Calculations on AlGeTe in No. 166 with r²SCAN+rVV10 yield a formation energy per atom of -0.33 eV per atom.

With r²SCAN+rVV10, we obtain for Cu2Be13Te14 in P3m1 an average volume per atom of 22.2 A^3/atom.

With DFT (r2SCAN), we obtain for BaLa4Si3O13 in No. 147 a computed Eg^dir of 5.23 eV.

Calculations on In2SnSe3 in P3m1 with r²SCAN+rVV10 yield a net magnetic moment μ of 0.00 μ_B/atom.

With hybrid DFT (HSE06), we obtain for BaPdP2O7 in No. 15 a computed electronic band gap of 3.80 eV.

Calculations on Cu3Ga2RhO6 in No. 193 with r²SCAN+U yield a shear modulus μ of 58 GPa and a Young's modulus E of 155 GPa.

With r²SCAN+rVV10, we obtain for Li4Te in R-3m a net magnetic moment μ of 0.00 μ_B/atom.

Calculations on BeGa2O4 in I-42d (temperature: 300) with hybrid DFT (HSE06) yield a lattice thermal conductivity along the c axis at 300 K (BTE, HSE06) of 27.20 W/mK.

With r²SCAN+rVV10, we obtain for GeAsTe3 in P21/m a bulk modulus K of 34 GPa.

Calculations on ScCo in Pm-3m with DFT (r2SCAN) yield an average volume per atom of 15.4 A^3/atom. In experiments on it, the volume is 15.55 Å³/atom (diffraction).

Calculations on SrLu2H4O2 in No. 139 with DFT (r2SCAN) yield a smallest separation ΔE_min to the next band for near-edge hole states of 1.77 eV, a hole effective mass in the lightest direction of 0.40 m_e, a hole effective mass in the heaviest direction of 0.44 m_e, a magnitude of the exchange splitting of the valence band edge of 0.00 eV and an energy separation between the highest and second-highest valence bands at the VBM k-point of 1.93 eV.

Calculations on ScZr2C3 in No. 12 with DFT (r2SCAN) yield a minimum over directions of the phonon-limited resistivity ρ at 300 K (r2SCAN, with SOC correction if any) of 65.13 μΩ·cm.

With r²SCAN+rVV10, we obtain for KCu2VTe4 in No. 40 a bulk modulus K of 25 GPa.

Calculations on Nb5TcNi2B6 in No. 8 (spin-orbit: if heavy) with phonons alone in r²SCAN, at 300 K yield a phonon contribution to the electrical resistivity at 300 K at the r2SCAN level, with any spin-orbit coupling (SOC) correction included of 41.65 μΩ·cm and an electron MFP at 300 K (r²SCAN, incl. SOC correction if any) of 4.9 nm.

With hybrid DFT (HSE06), we obtain for Cu3VSeS3 in R3m a computed electronic band gap of 1.90 eV.

With DFT (r2SCAN), we obtain for Mn4Co4SbAs3 in No. 215 a largest site-resolved magnetic moment of 3.61 μ_B, a net magnetization of 0.79 T, a magnitude of the spin polarization at the Fermi level of 90 % and a ferromagnetic stabilization energy relative to the lowest competing magnetic order of 13 meV per magnetic atom.

With r²SCAN+rVV10, we obtain for the (211) surface of CdSbAs in No. 24 a surface energy per unit area of 0.59 J m-2.

With AMSET without the carriers' screening of phonons (r²SCAN's bands fitted to HSE06's, with spin-orbit coupling), we obtain for CsInSb4 in No. 62 (temperature: 300, bands: hse06, carriers: electrons, doping: 19) an electron mobility at 300 K (AMSET) of 267 cm²/(V s), an AMSET electron mobility along the second-best axis at 300 K of 221 cm²/(V s), a relative contribution of polar optical phonons to electron scattering in the pure crystal at 300 K of 90 %, an inverse electron lifetime due to polar phonons in the impurity-free crystal at 300 K of 29.4 per ps, a μn from AMSET at 300 K and 10¹⁹ electrons/cm³ of 165 cm²/(V s) and an electron conductivity σn at 300 K (10¹⁹ electrons/cm³, AMSET) of 265 S/cm.

Calculations on the (103) surface of Bi2Sb in I4/mmm with r²SCAN+rVV10 yield a work function Φ of 4.32 eV.

With the Boltzmann equation for a metal (on r²SCAN's electron-phonon coupling, with PBEsol's spin-orbit correction), we obtain for ζ-Fe2N-type W2C an electron MFP at 300 K (r²SCAN, incl. SOC correction if any) of 3.1 nm, an intrinsic (phonon-limited) resistivity ρ at 300 K of 45.88 μΩ·cm, an electrical resistivity of a square nanowire 8 nm wide at 300 K (r2SCAN, with any SOC correction) of 51.8 μΩ·cm, a Drude momentum relaxation time of electrons at 300 K in r2SCAN, with any spin-orbit coupling correction included of 5.7 fs, a maximum-to-minimum directional resistivity ratio from r2SCAN with any spin-orbit coupling correction of 1.55 and a minimum over directions of the phonon-limited resistivity ρ at 300 K (r2SCAN, with SOC correction if any) of 39.65 μΩ·cm. As measured, it has a resistivity of 76 μΩ cm (orthorhombic).

With hybrid DFT (HSE06), we obtain for B2AsP in No. 112 a formation energy per atom of -0.29 eV per atom.

With DD-r²SCANH with spin-orbit coupling, we obtain for GaSiAsSe in No. 164 a computed electronic band gap of 1.39 eV.

With r²SCAN+D4, we obtain for Ga4O3(AsO4)2 in No. 1 an average volume per atom of 14.2 A^3/atom.

With r²SCAN+U, at 0 K, by one route, we obtain for BiFeO3 in No. 9 a spontaneous polarization of 150.9 μC/cm2. As measured, BiFeO3 (perovskite, R3c) has a spontaneous polarisation of 100 μC/cm² (remanent polarisation).